First-principles data

Within PBE, Ta2O5 (tantalum pentoxide) in Cmmm, no. 65 (-1.5% (001) biaxial strain) is found to have a hole effective mass m_h* harmonically averaged over directions of 2.198 m0, an E_strain of 12.20 meV/atom and a half-trace of the in-plane stress tensor (compression negative) of -9.176 GPa. Within HSE06, YGdO3 in P3m1 (remark: doubtful: the k-points may have missed a band edge, or a crossing of bands) is found to have a theoretical band-gap energy of 5.81 eV. Within PBE, MgCdTe2 in P-4m2 is found to have a theoretical band-gap energy of 1.53 eV. Mn3SeO6 in R-3, no. 148 was studied in PBE+U, where its average DOS within approximately ±0.4 eV of the Fermi level equals 0.233 states/eV per atom, its spin polarisation in the vicinity of the Fermi level equals 99.53 % and its largest local magnetic moment (spin contribution) equals 4.212 μB. Sc2PBr in P4/mmm, no. 123 (under an applied pressure of 8 GPa) was studied in PBE, where its V/N equals 17.4 Å^3/atom. CoPtNi6 in P4/mmm, no. 123 was studied in PBEsol, where its formation energy per atom equals -0.02 eV atom⁻¹. Within r2SCAN, Sr3As4 in Fdd2, no. 43 (lattice parameters set to Sr3P4 values) is found to have an average nearest-neighbor distance of 2.719 Å and a first-shell ⟨d⟩ at the As site of 2.469 Å. TlAlF4 in P4/mmm was studied in PET-OMAD-S (machine-learned potential), where its V/N equals 14.1 Å^3/atom. Experiment gives TlAlF4 (P4/mmm) a volume of 14.36 Å³/atom (diffraction). Within rev-vdW-DF2, Ge2BiSb3S8 in Cm, no. 8 is found to have an average DOS within approximately ±0.4 eV of the Fermi level of 0.268 states/eV per atom. TlNa2AgO2 in I4mm was studied in PBE+D3 (remark: without LO-TO splitting), where its highest phonon wavenumber at q = 0 (without LO–TO splitting) equals 503 1/cm. Within r2SCAN, NaMoO2 in R-3m, no. 166 (-1.2% (0001) biaxial strain) is found to have an average DOS within approximately ±0.2 eV of the Fermi level of 0.240 states/eV per atom and a mean Fermi velocity ⟨v_F⟩ of 6.703 10⁵ m/s. Within PBEsol, MnHg2Ga2 in Fmmm, no. 69 (-2.4% (001) biaxial strain) (remark: not the ground state) is found to have an a-axis length of 5.760 Å, a unit-cell parameter b of 7.370 Å, a c-axis length of 9.004 Å, a theoretical density of 10.35 g/cc, an average nearest-neighbor distance of 2.472 Å and a shortest center-to-vertex distance in the Hg coordination polyhedron of 2.672 Å. Within r2SCAN, SnV3Ge4 in P-43m, no. 215 is found to have a theoretical band-gap energy of 0.00 eV. Within HSE06@PBE, KLaHf2O6 in Amm2, no. 38 (relaxed from orthorhombic Amm2) is found to have a theoretical E_g (direct) of 5.880 eV. Within MACE-MPA-0 (machine-learned potential), MoAg6 in Fm-3m (-1.5% uniaxial strain along [111]) is found to have an E_strain of 1.533 meV/atom and a σ_uniaxial (tensile > 0) of -1.669 GPa. Within PBE+D3(BJ), In2S3 (indium sulfide) in R-3m, no. 166 (+0.75% (0001) biaxial strain) is found to have an E_strain of 1.040 meV/atom and a half-trace of the in-plane stress tensor (compression negative) of 1.034 GPa.